First-principles data

1. β-gallia(100) surface, t_film = 17.9 Å: DFT-PBEsol E_surf 0.60 J m⁻²
2. ordered Si₀.₅Ge₀.₅ (space group Cm), In_Si center (site 3 of 5), on 1 of 15 sublattice sites: DFT-PBE lattice parameter a 13.26 Å, b-axis lattice constant 3.986 Å, c-axis lattice parameter 9.780 Å, mean distance between the dopant and its 4 nearest neighbours 2.571 Å, change in average atomic volume 2.094 %
3. Al₅GaAs₆ (space group P3m1), Hᵢ× center, 36-atom supercell, referenced to the pure elements: DFT-PBE (remark: doubtful: it includes the strain energy of another functional's geometry) defect formation enthalpy ΔHf 1.54 eV
4. NiPdGeSi(010) surface (space group P2₁/m), t_film = 5.2 Å: DFT-PBE WF 4.33 eV
5. PtPBr (space group P3m1), 2D sheet, 5-layer stack: PBE+D3(BJ) mean nearest-neighbour (NN) spacing 2.483 Å, thickness t measured between outermost atomic centres 27.00 Å, average layer spacing d_avg 5.987 Å
6. Al₂MgS₂Se₂ (space group I4₁md): RPBE theoretical widest band gap in the vicinity of the Fermi level 1.915 eV, theoretical HOMO-LUMO energy gap ΔEHL 1.915 eV
7. zincblende indium monoantimonide(110) surface, t_film = 9.2 Å: DFT-PBE electron affinity χ 3.77 eV [observed: electron affinity 4.59 eV (single crystal, (110) face, photoelectric threshold minus gap)]
8. ordered Ga₀.₂₅Al₀.₇₅As (space group Cc): DFT-r2SCAN (remark: doubtful: it includes the strain energy of another functional's geometry) ΔHf -0.59 eV per atom
9. SnPbTe₂ (space group R-3m): DFT (LDA) ΔHf -0.32 eV per atom
10. SnHfS₂SeTe, 2D sheet: PET-OMAD-S (machine-learned potential) mixing energy relative to isostructural Sn₂S₂SeTe and Hf₂S₂SeTe sheets 20.35 meV per atom
11. Ge2SSe (space group Pmc21), sheet, 3 layers: DFT-PBEsol CBM effective mass 0.39 m0
12. Ti2PdZn (space group P4/mmm), (110) surface, 4.5 Å film: DFT-PBEsol E_surf 1.80 J m⁻²
13. MoSTe, Br substituting for S in a sheet, 1 in 12: DFT-PBE (remark: doubtful) WF 3.46 eV
14. Pt₂SnS₃Se₃, V_Se× center (site 3 of 3) in a sheet, 27-atom supercell, referenced to the pure elements: PET-MAD-S 1.6 (machine-learned potential) defect formation enthalpy ΔHf 2.00 eV
15. HfGeSi4N8 (space group P1): AM05 (remark: doubtful: it includes the strain energy of another functional's geometry) ΔHf -0.86 eV per atom
16. iron palladium (space group R-3m): DFT-PBE lattice parameter a 2.722 Å, c-axis lattice parameter 13.04 Å, density ρ 9.662 g/cm3, mean nearest-neighbour (NN) spacing 2.682 Å, shortest nearest-neighbor distance 2.682 Å
17. SnGe₂N₄ (space group Imma): DFT (LDA) ΔHf -0.22 eV per atom
18. GaInS₃(10-10) surface (space group R32), t_film = 7.3 Å: HSE06@PBE IP 7.10 eV
19. ordered Sb₂Se₀.₅Te₂.₅ (space group P2/m): PBE+D3(BJ) volume per atom 30.6 A^3/atom
20. Co₂Fe(11-20) surface (space group P-6m2), t_film = 4.9 Å: DFT-r2SCAN N(E) within ~0.2 eV of EF 0.875 states/eV per atom, degree of spin polarisation around EF -59.72 %, largest atomic spin magnetic moment 3.088 μ_B
21. Al₂InSrSb(11-20) surface (space group P3m1), t_film = 9.0 Å: DFT-PBEsol mean nearest-neighbour (NN) spacing 2.872 Å, separation of the film's two opposite outermost atomic planes 7.132 Å, shortest nearest-neighbor distance 2.743 Å
22. MoSi2-type AlAu₂: DFT (LDA) ΔHf -0.38 eV per atom [observed: AlAu2 (γ): formation enthalpy -104.7 kJ/mol]
23. Sn₂Ti₃Sb₂(110) surface (space group C2/m), t_film = 8.0 Å: DFT-PBE N(E) within ~0.2 eV of EF 0.933 states/eV per atom
24. Sb2Se3 (space group Pnma): RPBE+D3 directionally averaged hole effective mass (harmonic mean) 0.416 m0
25. WGeSi (space group Cm), As_Si center (next to 5 Ge and 5 W), on 1 of 12 sublattice sites: DFT-r2SCAN lattice parameter a 8.649 Å, b-axis lattice constant 3.274 Å, c-axis lattice parameter 12.69 Å, mean distance between the dopant and its 10 nearest neighbours 2.703 Å, change in average atomic volume 0.679 %
26. W3MoGeSi7 (space group I4mm), neutral Si vacancy (next to 1 Ge, 4 Si and 5 W), 24-atom cell: DFT-PBEsol N(E) within ~0.4 eV of EF 0.330 states/eV per atom
27. MnGe (space group P213): DFT-r2SCAN largest atomic spin magnetic moment 2.731 μ_B [observed: ordered moment 1.83 μB (B20 cubic, for Mn, 10 K, neutron powder diffraction)]
28. ordered W₀.₅Mo₀.₅Ge₀.₅Si₁.₅(010) surface (space group Amm2), t_film = 9.1 Å: RPBE theoretical bandgap 0.00 eV
29. SnO2 (space group P63mc): r²SCAN+D3(BJ) (remark: doubtful) directionally averaged hole effective mass (harmonic mean) 1.873 m0
30. MoSeTe (space group P6₃mc), 2D sheet, 1 ML: HSE06@PBE theoretical bandgap 1.84 eV
31. Nb₃HfN₄ (space group Pm-3m): DFT-PBEsol (remark: doubtful: the cell and its end members may not have kept one structure) mixing energy relative to HfN and NbN in the Fm-3m structure 4.374 meV per atom
32. cubic Ag2O (space group Pn-3m), (111) surface, 5.4 Å film: DFT-PBEsol E_surf 0.61 J m⁻²